We ran r²SCAN on Sr$_{3}$NiPd$_{5}$ (P$\bar{3}$m1) and found that its volume is 19.6 A^3/atom.
When Ga2Nb3S6 (R32) is calculated with r²SCAN+rVV10, the volume is 20.5 A^3/atom.
We ran r²SCAN on Eu$_{2}$Y$_{2}$Se$_{5}$ (Pbam) and found that its volume is 28.2 A^3/atom.
We ran r²SCAN on Tl$_{4}$TiO$_{4}$ (P4$_{2}$/n) and found that its volume is 22.3 A^3/atom.
We ran r²SCAN on HfV$_{2}$Co (R3m) and found that its volume is 14.8 A^3/atom.
We ran r²SCAN+rVV10 on MgSn$_{3}$As$_{2}$Br$_{2}$ (P$\bar{3}$m1) and found that its volume is 28.2 A^3/atom.
We ran r²SCAN+rVV10 on YRhGaSb$_{3}$ (P3m1) and found that its volume is 24.4 A^3/atom.
When MgGa$_{2}$SnO$_{6}$ (P$\bar{1}$) is calculated with r²SCAN, the volume is 11.4 A^3/atom.
We ran r²SCAN on P$_{2}$O$_{3}$F$_{4}$ (pyrophosphoryl fluoride) (C2/c) and found that its volume is 15.1 A^3/atom.
We ran r²SCAN+rVV10 on Hg$_{2}$Ru$_{2}$O$_{7}$ (Fd$\bar{3}$m) and found that its volume is 12.0 A^3/atom. Experimentally, it has a volume of 12.06 Å³/atom (293 K, diffraction).
When BiMnO(BO3) (Pnma) is calculated with r²SCAN+U, the volume is 13.3 A^3/atom.
When BaGa$_{2}$GeTe$_{5}$ (Ima2) is calculated with r²SCAN, the volume is 34.4 A^3/atom.
We ran r²SCAN+rVV10 on Cu$_{3}$PdSbSe$_{5}$ (P2$_{1}$2$_{1}$2$_{1}$) (NM calculation) and found that its volume is 21.4 A^3/atom.
When HfAgSn$_{2}$ (C2) is calculated with r²SCAN, the volume is 21.2 A^3/atom.
We ran r²SCAN on YInN$_{2}$ (Cmcm) and found that its volume is 14.7 A^3/atom.
We ran optB86b-vdW on K$_{3}$Cu$_{5}$Te$_{4}$ (P$\bar{3}$m1) and found that its volume is 28.4 A^3/atom.
We ran r²SCAN on tetragonal chromium monoboride (I4$_{1}$/amd) and found that its volume is 8.2 A^3/atom. Experimentally, CrB (Cmcm) has a volume of 8.55 Å³/atom (diffraction).
We ran r²SCAN on CaPd$_{2}$O$_{2}$(SeO$_{4}$) (P$\bar{1}$) and found that its volume is 13.9 A^3/atom.
When Na$_{2}$VMnH$_{6}$ (Fm$\bar{3}$m) is calculated with r²SCAN, the volume is 10.3 A^3/atom.
When Hf2GeN4 (Pbam) is calculated with r²SCAN, the volume is 10.8 A^3/atom.
We ran r²SCANh on Pb$_{3}$(PO$_{4}$)$_{2}$ (lead phosphate) (C2/c) and found that its volume is 15.7 A^3/atom. Experimentally, it has a volume of 13.93 Å³/atom (diffraction).
We ran r²SCAN+rVV10 on In5AsP4 (R3m) and found that its volume is 26.0 A^3/atom.
We ran r²SCAN on AcNiSb (F$\bar{4}$3m) and found that its volume is 26.3 A^3/atom.
When MgGeO$_{2}$(OH)$_{2}$ (Pm) is calculated with HSE06+D3, the volume is 7.7 A^3/atom.